DFT results

LiBaSeH (space group P4/nmm) by PBEsol => hole mass (harmonic mean over directions) 0.473 m_e
foordite SnNb2O6, (001)-plane biaxial strain: -4.5% by r2SCAN => volume 12.4 Å³/atom [experiment: unstrained SnNb2O6 (C2/c): volume 12.87 Å³/atom (diffraction)]
Si5C3 (space group R3m), +1% uniaxial strain along [0001] by r2SCAN+D3(BJ)-ATM => volume 12.4 Å³/atom
wurtzite ZnO (space group P63mc) by r2SCAN => highest zone-centre vibration of the computed cell 544.1 cm⁻¹
Cs4AgI3 (space group Cmmm), external pressure of 4 GPa by HSE06 => calculated band gap 2.08 eV
TaNb4N5 (space group P-6m2) by r2SCAN => calculated band gap 0.00 eV
Rb2GeCl5Br (space group I4mm) by PET-OMAD-S (machine-learned potential) => formation energy -1.41 eV/atom
γ′-TiCo3, (001)-plane biaxial strain: -1.5% by WC => magnetic moment 0.67 μB/atom
MgTaRuIr (space group F-43m) by r2SCAN => formation energy -0.65 eV/atom
CdLaZnIn2 (space group I-4m2) by PBEsol => volume 23.9 Å³/atom
InGaV2O8 (space group C2/m) by HSE06 (remark: doubtful) => hole mass (harmonic mean over directions) 1.859 m_e
AlInSbBi (space group Pmm2) by LMBJ (remark: doubtful: so small a gap may close between the k-points) => calculated band gap 0.06 eV
SnPbSeTe (space group P6_3mc) by rVV10 => volume 38.8 Å³/atom
CsInRuH6 (space group P312) by PBEsol => lowest optical phonon at the zone centre (negative if imaginary) 37.15 cm⁻¹, mean electronic relative permittivity 4.747, long-wavelength refractive index (mean over directions) 2.179, birefringence (extraordinary less ordinary index) -0.401
Cd3Zn3S2Te4 (space group Cm), ε_biax = +1.5% in the (001) plane, all other strains zero by PBEsol => lowest optical phonon at the zone centre (negative if imaginary) 25.02 cm⁻¹
RbLiWO4 (space group I-4) by PET-OMat-S+D3(BJ) (machine-learned potential) => volume 18.9 Å³/atom